* kesterite copper cadmium germanium sulfide: MS0 atomic volume 19.9 Å^3/atom [experimental value: Cu2CdGeS4 (Pmn21): volume = 19.85 Å³/atom (diffraction)]
* ordered Ga0.6In0.4As0.8Sb0.2 [R3m, No. 160]: DFT-PBEsol C44 26.72 GPa, Poisson's ratio νH in the Hill approximation 0.287, Vickers hardness HV from an empirical formula 4.305 GPa, longitudinal wave velocity of the polycrystalline aggregate 4.169 km/s, aggregate shear-wave velocity VS 2.280 km/s, Debye temperature from elastic wave velocities 255.3 K
* MgSO4 [I-4]: SevenNet-0 (machine-learned potential) atomic volume 17.8 Å^3/atom [experimental value: MgSO4 (Pnma): volume = 11.35 Å³/atom (293 K, diffraction)]
* RuPt2Al4 [R-3m, No. 166], +2% [0001] uniaxial strain: DFT-PBEsol atomic volume 15.1 Å^3/atom
* β-GaSe [P63/mmc], started as P63/mmc: ωB97X calculated smallest direct gap 6.063 eV [experimental value: smallest direct gap = 1.97 eV (powder, diffuse reflectance)]
* Cd2MgSeTe2 [Cm]: DFT-PBEsol (remark: doubtful) static dielectric constant ε0 10.2
* vanadium disilicide (VSi2) [Fddd, No. 70], (100) in-plane biaxial strain of -0.5%: SevenNet-l3i5 (machine-learned potential) atomic volume 12.7 Å^3/atom [experimental value: unstrained VSi2 (P6422): volume = 12.82 Å³/atom (diffraction)]
* Cd6MgSe3Te4 [R3m, No. 160]: DFT-r2SCAN atomic volume 32.2 Å^3/atom
* Ca6HfS8 [Fm-3m, No. 225]: PET-OMat-S (machine-learned potential) longitudinal wave velocity of the polycrystalline aggregate 5.613 km/s, aggregate shear-wave velocity VS 3.320 km/s, Debye temperature from elastic wave velocities 377.9 K
* Zr5SiN8 [R-3m, No. 166]: PET-OMat-S (machine-learned potential) formation energy per atom -1.33 eV atom⁻¹
* tellurium disulfide (TeS2) [R-3m, No. 166], -3% biaxial strain parallel to (0001), zero out-of-plane strain: PET-OMAD-S+D3(BJ) (machine-learned potential) (remark: doubtful: it relaxed to a cell whose proportions differ from the given one's by over 8%) E_strained − E_unstrained 13.85 meV per atom, half-trace of the in-plane stress tensor (compression negative) -3.430 GPa
* ordered GaAs0.5Sb0.5 [R-3m, No. 166]: DFT-HSE06 (remark: doubtful: it includes the strain energy of another functional's geometry) formation energy per atom 0.00 eV atom⁻¹
* V4Mn2Ir5Ru [I4/mmm, No. 139]: HISS magnetization M 1.25 μB per atom
* CrTiTaC3 [Imm2]: DFT-PBEsol (remark: doubtful: it relaxed to a cell whose proportions differ from the given one's by over 8%) magnetization M 0.24 μB per atom
* mercury(II) telluride (HgTe) [F-43m, No. 216]: DFT-PBEsol atomic volume 34.5 Å^3/atom [experimental value: volume = 33.50 Å³/atom (diffraction)]
* PdZn3 [Cmcm]: PET-OMat-S (machine-learned potential) formation energy per atom -0.31 eV atom⁻¹